Calculated properties

Li4AsH (space group I41/a), -1.5% uniaxial strain along [001] by DFT (PBEsol) => cell volume per atom 14.7 Å3/atom
Mn2AlB2 MAB phase (space group Cmmm), -1.6% uniaxial strain along [100] by DFT (PBE) => cell volume per atom 9.0 Å3/atom [lab value: unstrained Mn2AlB2 (Cmmm): volume 9.35 Å³/atom (diffraction)]